Calculated properties

compound, space group, case, theory, remark, result, observed
InGaSe2, P4/mmm, -, PW91, without LO-TO splitting, top zone-centre optical mode 149 1/cm, -
PtO8ICl, R3, -, rVV10, without LO-TO splitting, top zone-centre optical mode 1133 1/cm, -
Cd5Co5Sr2, P-6m2, with the lattice vectors of Sr2Pt5Cd5, AM05, -, spin polarisation of the electronic states near the Fermi level -55.54 %; largest local spin magnetic moment μ_spin 1.717 μ_B, -
Co2GeSi, P21, +1.2% uniaxial strain along [001], PET-MAD-S 1.6+D3(BJ) (machine-learned potential), -, strain energy 1.248 meV per atom; longitudinal stress in uniaxial tension (+) or compression (−) 2.921 GPa, -
In2La, Imma, -, r²SCAN, -, N(E) within ~0.2 eV of E_F 0.710 states/eV per atom, -
HfSiN2O, Cc, -, revPBE, doubtful, hole eff. mass (directional harmonic avg.) 1.909 m0, -
Zr2CaPbO6, P4/mmm, -, HSE06@PBE, -, calculated direct band gap 4.524 eV, -
GaN, P-6m2, P = 10 GPa, GFN1-xTB (tight binding), -, V/N 10.8 A^3/atom, GaN (P63mc) at ambient pressure: volume 11.52 Å³/atom (diffraction)
HfSe2, -, sheet, GGA-PBEsol, -, hole eff. mass (directional harmonic avg.) 0.174 m0, -
PdRuGe2, P21, "(001)-plane biaxial strain: +2.4%, cell clamped out of plane", GGA-PBE, -, mean nearest-neighbour (NN) spacing 2.496 Å; minimum first-shell distance around Pd 2.538 Å; maximum first-shell bond length around palladium 3.122 Å, -
Zr2Ti3N5, R-3m, -2% uniaxial strain along [1-100], PET-OMat-S (machine-learned potential), -, strain energy 4.311 meV per atom; longitudinal stress in uniaxial tension (+) or compression (−) -6.487 GPa, -
ZnCd2MgSe4, Amm2, -, GGA-PBEsol, -, conduction-band effective mass 0.09 m0, -